Computed values

Q: What does LDA give for TiVB2 (P4/mmm, tetragonal)?
A: The cell volume per atom is 10 Å³/atom.

Task: estimate the r2SCAN result for ordered Zr0.5Ti0.5N (P-6m2, hexagonal).
Answer: basal-plane ρλ 24.40 10⁻¹⁶ Ω m² and c-axis resistivity–mean free path product 8.148 10⁻¹⁶ Ω m²

Q: What does PBEsol give for OsO2 (P42/mnm)?
A: The G_H is 94.73 GPa, the aggregate Young's modulus Y (VRH) is 258.3 GPa, the elastic constant C11 is 333.5 GPa, the elastic constant C12 is 299.7 GPa, the elastic constant C13 is 239.4 GPa and the elastic constant C33 is 692.7 GPa.

Q: What does WC+SOC give for C15 ZrMo2 (Fd-3m, cubic) (under 10 GPa)?
A: The average DOS within approximately ±0.2 eV of the Fermi level is 0.531 states/eV per atom.

Task: estimate the PET-OMAD-S (machine-learned potential) result for In2AlSb3 (P3m1, trigonal).
Answer: cell volume per atom 33 Å³/atom

Q: What does PBEsol give for SnN3 (R-3m) (remark: doubtful)?
A: The room-temperature resistivity is 66 μΩ-cm.

Task: estimate the GW (G₀W₀@PBEsol) result for wurtzite BN ((11-20) plane strained biaxially by -1.6%).
Answer: computed minimum direct band gap 10.32 eV
In experiments on BN (hexagonal (layered), P63/mmc), the smallest direct gap is 6.42 eV (film, 300 K, photocurrent excitation spectroscopy).

Q: What does PBEsol give for rock-salt PbSe (ε_[001] = -3%, uniaxial)?
A: The lowest zone-centre optic mode frequency (negative when imaginary) is 47.68 cm-1.